DFT results

According to PBE, Ni6Pt2GeSi7 in Pm, No. 6 has a minimum first-shell coordination distance d_min of Ge of 2.396 angstrom and a distance from Ge to its farthest first-shell neighbor of 2.845 angstrom.
According to Tersoff (force field), GaN (+1.5% (0001) biaxial strain, out-of-plane dimension fixed) has a strain energy per atom of 7.778 meV/atom and a mean biaxial stress (tension positive) of 7.048 GPa.
According to LDA, HfNbW2Mo2 in Imm2 (on the lattice of HfZrW2Mo2) has a density of electronic states g(E) within roughly 0.2 eV on either side of the Fermi level of 0.582 states/eV per atom.
At the r2SCAN+D3(BJ) level, LiH2N in P42/ncm shows a calculated E_g^dir of 4.051 eV.
According to r2SCAN, a 2D sheet of Pb2Hg3SiCl18 has a CBM depth below vacuum of 6.2 eV.
According to PBE, Al3Ga3NP5 in Cm, No. 8 has a minimum first-shell coordination distance d_min of Ga of 2.039 angstrom and a distance from Ga to its farthest first-shell neighbor of 2.428 angstrom.
According to PET-OMat-S (machine-learned potential), HfTi7Si8 in Cm (-1.6% uniaxial strain along [010]) has a mean atomic volume of 15 Å3/atom.
According to PBE+U, CrMnK2F7 in Imma, No. 74 has a net spin moment of 0.7 μB per atom.
According to PW91, Sn2Li2C3 in R3m, No. 160 (+1.6% equibiaxial strain in (0001)) has a calculated band gap of 0.0 eV.
At the WC level, SiC in P3m1, No. 156 shows a mean atomic volume of 11 Å3/atom. In experiments on SiC (R3m), the volume is 10.35 Å³/atom (diffraction).
At the r2SCAN level, Sr2TiRuO6 in I4/m (+2.4% biaxial strain in the (001) plane) shows a density of electronic states g(E) within roughly 0.2 eV on either side of the Fermi level of 0.220 states/eV per atom, an electron spin polarization in an energy window around E_F of -100 % and a largest single-site spin moment (m_max) of 1.473 Bohr magnetons.
According to PBE, ZnCu2 in I4/mmm (remark: without LO-TO splitting) has a highest Γ-point phonon frequency of 186 cm-1.